Simulation summary

Calculations on Co2NiAgAl4 (space group Pmmm) (-1.5% uniaxial strain along [100], other dimensions held) with DFT-PBEsol yield a magnetic moment per atom of 0.11 μB/atom. Calculations on a sheet of BiSbSeTe2 (on the lattice of InSbSeTe2) with HSE03 yield a theoretical bandgap of 1.07 eV. With DFT-PBEsol, we obtain for Ca2PbSn5 (space group Pmmm) (+4.5% shear strain between [100] and [001]) an electronic density of states near the Fermi level (within about 0.2 eV) of 0.373 states/eV per atom and a shear stress σs of 1.399 GPa. With MACE-MPA-0 (machine-learned potential), we obtain for Ni4TiPbO8 (space group F-43m) (remark: not the ground state) a wavenumber of the lowest-lying optical phonon at the Brillouin zone centre (negative if imaginary) of 108.3 cm-1. Calculations on ordered ZnSe0.4Te0.6 (space group C2/m) with PET-OMAD-S (machine-learned potential) yield a wavenumber of the lowest-lying optical phonon at the Brillouin zone centre (negative if imaginary) of -57.87 cm-1. Calculations on TiVGe4 (space group F222) with revPBE yield a volume of 16.1 Å³ per atom. Calculations on ordered Ga0.25Sc0.75N (space group P4/mmm) with DFT-PBE yield a volume of 11.2 Å³ per atom. With DFT-PBE, we obtain for ordered SrHf0.5Zr0.5O3 (space group P4/mbm) (-2.4% biaxial strain in the (001) plane) an electron effective mass m* of 0.73 m_e. Calculations on ordered W0.5Mo0.5 (space group Ama2) with WC yield an electronic density of states near the Fermi level (within about 0.2 eV) of 0.501 states/eV per atom. With PBE+D3(BJ), we obtain for InGa2As3 (space group I-4m2) a volume of 25.1 Å³ per atom. Calculations on ordered Ge0.1Sn0.9 (space group R3m) with GFN1-xTB (tight binding) yield a volume of 33.1 Å³ per atom. With PBE0@PBE, we obtain for Cd2SnMgO4 (space group Pmm2) a theoretical bandgap of 2.19 eV. Calculations on half-Heusler ScNiSb with DFT (LDA) yield a volume of 17.9 Å³ per atom. In the lab, TaC (Fm-3m) shows a formation enthalpy of -35 kcal/mol (298 K). With DFT-PBEsol, we obtain for TaC (space group P63mc) a heat of formation of -0.04 eV/atom. With DFT-PBE, we obtain for SrIn2 (space group P63/mmc) (-2% uniaxial strain along [1-100]) a mean ε_trans of 0.572 %. With PBE0, we obtain for HfSnO4 (space group Pmma) a theoretical bandgap of 5.34 eV. With DFT-r2SCAN, we obtain for a two-dimensional structure of ordered PbTe0.5Se0.5 (remark: doubtful) a conduction band minimum below the vacuum level of 3.20 eV. With LAK, we obtain for Sc5Al2N7 (space group C2/m) a theoretical min. direct gap of 1.964 eV. With WC, we obtain for L11 NiCu (space group R-3m) a Fermi-surface average of vF of 3.367 10⁵ m/s. Calculations on ordered HgS0.2Se0.8 (space group R3m) (+2% uniaxial strain along [0001], other dimensions held) with DFT-r2SCAN yield an E(ε) − E(0) of 2.774 meV/atom and a uniaxial stress (tension positive) of 1.570 GPa. Experiment gives MnSe (P63mc) a volume of 24.70 Å³/atom (diffraction). Calculations on MnSe (space group I-4m2) with TPSS yield a volume of 24.6 Å³ per atom. Calculations on AgCuCoSn (space group R3m) with AM05 yield a magnetic moment per atom of 0.28 μB/atom. Experimentally, PtSe2 (P-3m1) has a volume of 20.18 Å³/atom (diffraction). With rev-vdW-DF2, we obtain for 1T-PtSe2 a volume of 20.6 Å³ per atom. With PBE0@PBE, we obtain for a sheet of CdBrI (-0.8% biaxial strain in its plane) a theoretical min. direct gap of 4.307 eV.